DFT results

- wurtzite ZnSe [P63mc], +2% biaxial strain in the (0001) plane: PBE+rVV10L (remark: doubtful: it includes the strain energy of another functional's geometry) strain energy per atom -2.917 meV per atom
- trigonal HfTeSe [P-3m1], under +2.25% shear between [1-100] and [11-20]: PBE+D3(BJ) average nearest-neighbor distance 2.760 Å, shortest Se–X distance (X in the first shell) 2.669 Å, maximum first-shell bond length around selenium 2.695 Å
- orthorhombic Ga5P2As3 [Imm2], uniaxial strain ∥ [010]: -2%: PET-OMAD-S (machine-learned potential) cell volume per atom 21 A^3/atom
- tetragonal cadmium mercury sulfide (CdHg4S5) [I-4m2]: PET-OMat-S (machine-learned potential) K0 49 GPa
- trigonal W-Mo compound W2Mo [P-3m1], +3% (0001) biaxial strain, out-of-plane dimension fixed: revPBE calculated bandgap energy 0.0 eV
- VHfS4 [C2/m]: LDA (remark: doubtful) cell volume per atom 18 A^3/atom
- tetragonal gallium aluminum antimonide (GaAlSb2) [P-4m2], lattice parameters set to GaAlBi2 values: PBE (remark: doubtful) elastic tensor component C44 25.32 GPa, VRH Poisson's ratio 0.185, longitudinal sound velocity vl (polycrystalline) 3.692 km s⁻¹, shear sound speed (polycrystalline) 2.296 km s⁻¹, Debye temperature ΘD from the average sound velocity 233.8 K
- monoclinic Ta-W-Mo compound TaW2Mo [C2/c]: r2SCAN cell volume per atom 16 A^3/atom
- monoclinic Hf-Pd-Cd compound Hf4PdCd [C2/m], uniaxial strain ∥ [010]: -3%: PBE electronic DOS in a window of about ±0.2 eV centered on the Fermi energy 0.472 states/eV per atom, strain energy per atom 7.252 meV per atom, tension-positive uniaxial stress -4.075 GPa
- orthorhombic Mg2Cd2SeTe3 [Amm2], uniaxial strain ∥ [001]: -1%: PBE cell volume per atom 33 A^3/atom
- monoclinic sodium cobalt fluoride (NaCo3F7) [C2/c]: r2SCAN magnetic moment per atom 0.8 μB per atom
- Ga2AlPAs2 [Cm], +1% biaxial strain in the (001) plane: GFN1-xTB (tight binding) strain energy per atom 1.465 meV per atom, mean in-plane stress σ∥ (positive = tensile) 1.005 GPa
- ZrTa2TiSi4 [Pmm2], +0.75% uniaxial strain along [010]: PBE maximum first-shell bond length around zirconium 3.120 Å, mean lateral strain ε_lat -0.261 %
- orthorhombic Zn3STe2 [C222], -1.2% biaxial strain parallel to (001): PBEsol cell volume per atom 24 A^3/atom
- rhombohedral LiHV2O6 [R3]: PBEsol lattice constant a 4.725 Å, length of lattice vector c 14.47 Å, crystal density 3.665 g/cm3, average nearest-neighbor distance 1.660 Å
- rhombohedral lead tin sulfide (Pb6SnS7) [R-3]: PBE (remark: without LO-TO splitting) highest-frequency Γ mode without LO–TO splitting 206 cm-1
- monoclinic ZrTa2Ge2Si4 [C2]: PBE avg. NN distance at the Zr site (14 neighbors) 2.941 Å
- HAlO2 [Pnma], on the lattice of HGaO2: PBEsol static dielectric constant ε0 10
- orthorhombic indium gold oxide (InAuO) [Cmme]: PBE cell volume per atom 22 A^3/atom
- trigonal Ga4Se3S [P3m1], -2% biaxial strain parallel to (0001): r2SCAN+D3(BJ) calculated lowest direct bandgap 1.868 eV
- rhombohedral scandium aluminum oxide (ScAlO3) [R3c]: AM05 cell volume per atom 10 A^3/atom; vs measured: ScAlO3 (Pnma): volume 9.30 Å³/atom (293 K, diffraction)
- rhombohedral silver aluminum telluride (AgAlTe2) [R-3m]: PBE cell volume per atom 25 A^3/atom; vs measured: AgAlTe2 (I-42d): volume 29.31 Å³/atom (diffraction)
- monoclinic molybdenum vanadium oxide (MoV3O8) [Cm], pressure: 9 GPa: r2SCAN electronic DOS in a window of about ±0.4 eV centered on the Fermi energy 0.361 states/eV per atom
- tetragonal Pt-Co-Cu compound Pt2CoCu9 [P4/mmm]: PW91 cell volume per atom 12 A^3/atom